Benchmark for RbDy2Cl7 (Pnma)

Volume: lab: 28.30 Å³/atom (diffraction) | calculated: r²SCAN+rVV10 27.3 Å³/atom